First-principles data

RbAsCl3F [#1], (001)-plane biaxial strain: -1.5%; DFT-PBEsol (remark: doubtful); atomic volume 29.6 Å3/atom
CoYLa [#71]; HSE12; atomic volume 26.2 Å3/atom
Sr2OIBr [#46], (100)-plane biaxial strain: +0.75%; DFT (r2SCAN); atomic volume 30.6 Å3/atom
Cs6OS2 [#164]; r²SCAN+D4; atomic volume 36.3 Å3/atom
Cu3Ru2Mo3 [#115]; BEEF-vdW; atomic volume 14.2 Å3/atom
NbPbNO2 [#108]; hybrid DFT (HSE06); atomic volume 14.1 Å3/atom
BiAuF4 [#141]; vdW-DF; atomic volume 17.0 Å3/atom
ZnSiN2 [#156], under 6 GPa; DFT-PBEsol; atomic volume 10.1 Å3/atom
Mg2SeTe [#122]; SCAN+rVV10; atomic volume 29.4 Å3/atom
HfZr2TiO8 [I-42m], -1% biaxial strain in the (001) plane; r²SCAN+D3(BJ); atomic volume 10.8 Å3/atom
Hg3LiPd2Y6 [#107]; HISS; atomic volume 24.1 Å3/atom
ZrAg2KCsS4 [#3], (010)-plane biaxial strain: +2.4%; PET-OMat-S (machine-learned potential); atomic volume 30.3 Å3/atom
ferroelectric LiNbO3 [R3c]; DFT (r2SCAN); atomic volume 10.6 Å3/atom; vs observed: volume 10.62 Å³/atom (293 K, diffraction)
Al2Ca2O5 [#46]; MS-B86bl; atomic volume 11.7 Å3/atom
MoNb2Ru3 [P4/mmm]; DFT-PBEsol; atomic volume 15.1 Å3/atom
ScCdAg2 [P4mm]; vdW-DF2; atomic volume 21.7 Å3/atom
AlGaB2N4 [#6], (010)-plane biaxial strain: -3%; DFT (r2SCAN); atomic volume 7.9 Å3/atom
AlIn4As5 [#119]; hybrid DFT (HSE06); atomic volume 27.3 Å3/atom
MgS [#160]; hybrid DFT (HSE06); atomic volume 22.6 Å3/atom; vs observed: MgS (Fm-3m): volume 17.61 Å³/atom (diffraction)
delafossite CuInO2 [R-3m], -1.5% uniaxial strain along [11-20]; MACE-MPA-0 (machine-learned potential); atomic volume 14.3 Å3/atom; vs observed: unstrained CuInO2 (R-3m): volume 13.60 Å³/atom (diffraction)
GaBNSb [#156], (0001)-plane biaxial strain: +3.6%; PET-OMat-S (machine-learned potential); atomic volume 16.6 Å3/atom
AgAuMg2 [#123]; DFT-PBEsol; atomic volume 17.4 Å3/atom
Au2MoTa [#65]; DFT (r2SCAN); atomic volume 16.8 Å3/atom
half-Heusler HfIrBi [F-43m]; DFT (LDA); atomic volume 21.1 Å3/atom